DFT results

Within r2SCAN+rVV10, ScAs2Te2 (R-3m) is found to have a net spin moment of 0.00 μB/atom.
Pr2Ni2I (P63/mmc) was studied in DFT-r2SCAN, where its volume per atom equals 25.4 Å3/atom.
Within r2SCAN+rVV10, a (0001)-oriented surface of ThAu2 (P6/mmm) is found to have a vacuum work function of 4.02 eV.
Within DFT-PBE, AuBe2 (Fd-3m) is found to have a formation enthalpy of -0.12 eV/atom.
α-NaFeO2-type SrHfN2 (R-3m) was studied in DFT-r2SCAN, where its ρ_calc equals 8.56 g/cm3, its decomposition energy (negative if stable) equals 17 meV per atom and its cohesive energy equals 6.03 eV/atom.
Within DFT-r2SCAN, a (010)-oriented surface of ZrNiH (Cmcm) (non-spin-polarized) is found to have a vacuum work function of 3.63 eV.
Within PBEsol, Si: silicon with 1 B and 1 Sn added, and 3 Si removed, in charge state −1, structure 5f7128 is found to have an energy change from the start of -1.03 eV.
Within DFT-r2SCAN, YCu3P2 (P-3m1) is found to have a ρ_calc of 6.35 g/cm3, a decomposition energy (negative if stable) of 54 meV per atom, a cohesive energy of 4.41 eV/atom and an electronic density of states at the Fermi level N(EF) of 0.06 per eV per atom.
Within DFT-r2SCAN, LaYAl2O6 (Pmc21) is found to have a calculated Eg^dir of 5.35 eV.
Within DFT-r2SCAN, a neutral oxygen vacancy in KTaO3 (Pm-3m) is found to have a change in net magnetic moment per vacancy of 0.00 μ_B.
Within r2SCAN+rVV10, a (0001)-oriented surface of Ta2CS (P63/mmc) is found to have an E_surf of 0.97 J m⁻².
Within r2SCAN+rVV10, BPS4 (I-4) is found to have a volume per atom of 18.7 Å3/atom. When BPS4 (I222) is measured, the volume is 22.15 Å³/atom (diffraction).